HISS run on Ga2In3P2Sb3 (C2), -1.6% biaxial strain in the (010) plane finished: computed Eg (direct) = 1.363 eV, energy relative to the unstrained structure = 4.538 meV atom⁻¹, ⟨σ∥⟩ (tension positive) = -1.655 GPa
DFT-PBEsol run on AuKRbAs (Ama2), at 6 GPa (remark: without LO-TO splitting) finished: highest-frequency Γ mode without LO–TO splitting = 244 cm⁻¹
PBEsol+DMFT run on vacancy-ordered double perovskite RuCs2Br6 finished: maximum PM-phase persistent d-shell moment = 1.771 Bohr magnetons, largest equal-time local magnetic moment of any d shell = 2.159 Bohr magnetons
DFT-r2SCAN run on pyrite-type SnN2 finished: bulk modulus = 212 GPa; vs expt.: bulk modulus 219 GPa
MN15 run on AlB2N3 (Imm2), at 6 GPa finished: computed bandgap = 6.1 eV
DFT-r2SCAN run on Sr2CuGe (R3m) finished: formation energy from the elements = -0.4 eV/atom
DFT-r2SCAN run on Pd3TeS3Se2 (Cm) finished: lattice constant a = 11.81 Å, length of lattice vector b = 3.726 Å, unit-cell parameter c = 8.086 Å, density = 6.559 g cm⁻³, average distance from each atom to its closest neighbor = 2.479 Å, ∠(a, c) of the conventional cell = 94.28 °
vdW-DF3-opt1 run on ZnZr2C (R-3m) finished: formation energy from the elements = -0.6 eV/atom
DFT-PBEsol run on Al3P2As (P-4m2), at 4 GPa (remark: without LO-TO splitting) finished: highest-frequency Γ mode without LO–TO splitting = 482 cm⁻¹
DFT-HSE06 run on AuYSSe (Cmm2) (remark: without LO-TO splitting) finished: highest-frequency Γ mode without LO–TO splitting = 296 cm⁻¹
DFT-HSE06 run on Mo2TiSi2C5 (R3m), +1% biaxial strain in the (0001) plane finished: atomic volume = 12 Å³/atom
PET-OMAD-S (machine-learned potential) run on HfNi2Si2 (Fmmm) finished: atomic volume = 13 Å³/atom
SCAN+rVV10 run on WSnS2Se2 (P-6m2) finished: formation energy from the elements = -0.3 eV/atom
DFT-PBEsol run on In2SrBa2 (P-3m1) (remark: doubtful) finished: phonon resistivity ρph perpendicular to c at T = 300 K = 103.0 μΩ·cm, phonon resistivity ρph parallel to c at T = 300 K = 116.3 μΩ·cm, EPC constant λ = 0.346, 300 K electron mean free path = 3.913 nm
PET-OMAD-S (machine-learned potential) run on AlGa3P3Sb (R3m) finished: bulk modulus = 70 GPa
SevenNet-0 (machine-learned potential) run on ZnMgSi2O6 (I222) finished: bulk modulus = 121 GPa
PET-MAD-S 1.6+D3(BJ) (machine-learned potential) run on Ca2SF2 (I4/mmm) finished: atomic volume = 16 Å³/atom
DFT-HSE06 run on PdIr (P-6m2) finished: elastic Debye temperature θD = 243.9 K
DFT-r2SCAN run on InScMgSi (Pmmm), on the lattice of MgScInAl finished: D(E) averaged from about 0.2 eV below to about 0.2 eV above EF = 0.445 states/eV per atom, avg. Fermi velocity vF = 6.351 10⁵ m/s, direction-averaged ωp = 5.779 eV, mean ρ0 × λ over crystal directions = 11.69 10⁻¹⁶ Ω m²
DFT-HSE06 run on Mg3Ir2Ag (P4/mmm) finished: D(E) averaged from about 0.2 eV below to about 0.2 eV above EF = 0.236 states/eV per atom
DFT-HSE06 run on GaAlNb5Ta3Ge2 (P1) finished: computed bandgap = 0.0 eV
PET-OMAD-S (machine-learned potential) run on Al3Ni2 (P6_3/mmc) finished: atomic volume = 15 Å³/atom
DFT-r2SCAN run on Hf4SnO9 (C2) finished: d_avg (Hf site to first-shell neighbours) = 2.028 Å
HSE06+D3(BJ) run on SnZrHfTe6 (P312) finished: atomic volume = 29 Å³/atom